Ba2 Hf1 O6 Pd1 (space group No. 225) by HLE17 (remark: doubtful) -> mean electron effective mass 0.39 electron masses
HfSi (space group Fm-3m) by HSE (remark: doubtful: it includes the strain energy of another functional's geometry) -> formation energy -0.62 eV per atom [experimental value: HfSi (Pnma): formation enthalpy = -142 kJ/mol (298 K)]
Ga3 N4 Y1 (space group No. 25) by r²SCAN -> volume 12.8 Å³ per atom
In3Al3Sb2As4 (space group P3m1), -1% biaxial strain in the (11-20) plane by DSH -> calculated band gap 1.02 eV
1T-TaSe<sub>2</sub>, ε_[11-20] = +1.6%, uniaxial by HSE06+D3(BJ) -> lowest optical phonon at the zone centre (negative if imaginary) 160.2 cm⁻¹
Cs2MoBr5 (space group P4/mmm) by r²SCAN (remark: not the ground state) -> volume 39.9 Å³ per atom
Al2 Ga1 P2 Sb1 (space group No. 119) by PBEsol+D3 -> formation energy -0.30 eV per atom
Hf2 S2 Se4 Zr1 (space group No. 12) by BEEF-vdW -> hole mass (harmonic mean over directions) 0.391 m_e
Cd1 In2 O6 Si1 (space group No. 148) by LDA -> calculated band gap 1.21 eV
Li2TlAlSe4 (space group I-4), -2% biaxial strain in the (001) plane by GGA-PBEsol -> static dielectric constant 10.6
Al1 Pd1 Ti1 (space group No. 194), +2% equibiaxial strain in (0001) by HSE -> density of states within about 0.2 eV of the Fermi level 0.429 states/eV per atom
Au1 Sn1 (space group No. 166) by LDA -> calculated band gap 0.00 eV [experimental value: Au1 Sn1 (B8_1, P63/mmc): band gap = 0 eV (a metal, no gap)]
Ba1 Cd2 O2 S2 Sr1 (space group No. 156) by HSE -> calculated smallest direct gap 3.045 eV
N4 Ti1 Zn2 Zr1 (space group No. 10) by GLLB-SC -> calculated band gap 1.93 eV
Cr1 Li2 S4 Ti1 (space group No. 10) by GGA-PBEsol -> lowest optical phonon at the zone centre (negative if imaginary) 27.43 cm⁻¹
ZnAl<sub>2</sub>O<sub>4</sub> spinel, ε_[110] = -0.75%, uniaxial by rigid-ion Morse (force field) (remark: without LO-TO splitting) -> highest zone-center phonon frequency 963 cm⁻¹ [experimental value: unstrained ZnAl2O4 (Fd-3m): highest zone-centre phonon = 758 cm⁻¹ (single crystal, Raman)]
Al1 As6 In5 (space group No. 25) by r²SCAN -> calculated band gap 0.40 eV
Al1 Co3 Ta2 (space group No. 65) by PET-OMat-S (machine-learned potential) -> lowest optical phonon at the zone centre (negative if imaginary) 56.95 cm⁻¹
Cr1 In2 N3 (space group No. 12) by PET-OMat-S (machine-learned potential) -> elastic Debye temperature 513.7 K
BaCoAsO6 (space group P312), on the lattice of BaRhAsO6 by MACE-MPA-0+D3(BJ) (machine-learned potential) -> lowest optical phonon at the zone centre (negative if imaginary) 78.48 cm⁻¹
Cu2 S1 Te2 Ti1 (space group No. 12) by GGA-PBEsol -> bulk modulus 54 GPa
TlInPd2F6 (space group Fm-3m) by GGA-PBEsol -> transverse speed of sound in a polycrystal 1.599 km/s, elastic Debye temperature 216.8 K
Cu1 Mo2 Ti2 (space group No. 139) by HSE -> density of states within about 0.2 eV of the Fermi level 0.733 states/eV per atom
Ag1 Pd5 Si1 (space group No. 123) by GGA-PBEsol -> density of states within about 0.2 eV of the Fermi level 0.447 states/eV per atom, shear modulus (Hill average) 55.72 GPa, Young's modulus (Hill average) 151.4 GPa, elastic constant C11 230.9 GPa, elastic constant C12 160.7 GPa, elastic constant C13 145.8 GPa